Task: estimate the r²SCAN result for BaSrPt2Ge6 in Amm2 (-1.5% uniaxial strain along [001], other dimensions held).
Answer: lowest optical phonon at the zone centre (negative if imaginary) 84.29 cm⁻¹

Task: estimate the PBEsol on HSE06 bands with spin–orbit coupling result for RuZrTe in F-43m (+2.4% uniaxial strain along [111]).
Answer: electron mobility at 300 K (mean over directions) 173.8 cm²/(V s), electron mobility at 300 K (along the stress) 221.5 cm²/(V s), electron mobility at 300 K (across the stress, on average) 149.9 cm²/(V s), hole mobility at 300 K (mean over directions) 158.0 cm²/(V s), hole mobility at 300 K (along the stress) 89.43 cm²/(V s) and hole mobility at 300 K (across the stress, on average) 192.2 cm²/(V s)

Task: estimate the r²SCAN result for AlGa3N3P in R3m.
Answer: volume 13 Å³ per atom

Q: What does r²SCAN give for In3PSb2 in P3m1?
A: The volume is 32 Å³ per atom.

In the lab, unstrained HfS2 (P-3m1) shows a band gap of 1.7 eV.
Q: What does PBE0 give for HfS2 in R-3m (+1% uniaxial strain along [0001], other dimensions held) (remark: doubtful: the step to a band edge, which was taken from another method's bands, may not hold here)?
A: The calculated band gap is 2.7 eV.

Q: What does HSE give for Cu2BaAs2 in P4/nmm?
A: The lowest optical phonon at the zone centre (negative if imaginary) is 67.67 cm⁻¹.

Task: estimate the GGA-PBEsol result for Zr5SiN8 in R-3m.
Answer: shear modulus (Hill average) 73.09 GPa, Young's modulus (Hill average) 196.8 GPa, highest zone-centre vibration of the computed cell 808.6 cm⁻¹, Poisson's ratio (Hill average) 0.346, longitudinal speed of sound in a polycrystal 7.417 km/s and transverse speed of sound in a polycrystal 3.600 km/s

Measurements on unstrained Fe (Im-3m) find a volume of 11.77 Å³/atom (300 K, diffraction).
Q: What does PET-OMat-S (machine-learned potential) give for epsilon-Fe (+1.5% biaxial strain in the (11-20) plane)?
A: The volume is 10 Å³ per atom.

Q: What does r²SCAN give for Pt2La4Si5Ge in Fmm2?
A: The mean distance from Si to its 3 nearest neighbours is 2.421 Å.

Task: estimate the PBEsol+DMFT result for VAu3Te4 in P-43m.
Answer: largest lasting moment of a d shell in the paramagnet 0.092 μB and largest instantaneous moment of a d shell 1.918 μB

Task: estimate the GGA-PBEsol result for SiGe in P3m1.
Answer: volume 21 Å³ per atom

Task: estimate the GGA-PBEsol result for Ta2BaF6 in P-31m (remark: without LO-TO splitting).
Answer: highest zone-center phonon 498 cm⁻¹

Task: estimate the HLE17 result for SnSi2 in C2/m (on the lattice of GeSi2).
Answer: calculated smallest direct gap 1.048 eV

Task: estimate the HSE06+D3(BJ) result for Zr2SiAsTe2 in P-4m2.
Answer: volume 21 Å³ per atom

Q: What does PET-MAD-S 1.6 (machine-learned potential) give for InB4NP4 in R3m?
A: The formation energy is -0.4 eV per atom.

Task: estimate the HSE result for Bi2O2Te in I4/mmm.
Answer: calculated smallest direct gap 1.720 eV

Task: estimate the r2SCAN+D3(BJ) result for Cd4Cl3FAt4 in I-42m.
Answer: lowest optical phonon at the zone centre (negative if imaginary) -89.69 cm⁻¹

Measurements on CdSe (F-43m) find a zone-centre TO phonon of 169 cm⁻¹ (zincblende, 300 K).
Q: What does DFT-LDA give for zinc-blende CdSe (remark: without LO-TO splitting)?
A: The highest zone-center phonon is 177 cm⁻¹.

Q: What does r²SCAN give for PbBaF6 in R-3m (on the lattice of BaSnF6)?
A: The lowest optical phonon at the zone centre (negative if imaginary) is -83.91 cm⁻¹, the mean electronic relative permittivity is 2.558, the long-wavelength refractive index (mean over directions) is 1.599 and the birefringence (extraordinary less ordinary index) is 0.061.

Task: estimate the BLYP result for RhMo in P4/mmm.
Answer: density of states within about 0.4 eV of the Fermi level 0.682 states/eV per atom

Q: What does PET-OMat-S (machine-learned potential) give for LiNiAl2 in Fm-3m?
A: The volume is 13 Å³ per atom.

Q: What does r²SCAN give for ScBa2TaO6 in Amm2?
A: The lowest optical phonon at the zone centre (negative if imaginary) is 90.85 cm⁻¹, the mean lattice thermal conductivity at 300 K is 5.874 W/(m K) and the mean lattice thermal conductivity at 300 K with a single isotope of each element is 5.888 W/(m K).

Task: estimate the LDA (VWN) result for CaZrO3 in R-3c.
Answer: calculated band gap 3.8 eV

Q: What does HSEsol give for LuCr2Si2 in I4/mmm?
A: The magnetic moment is 0.0 μB per atom.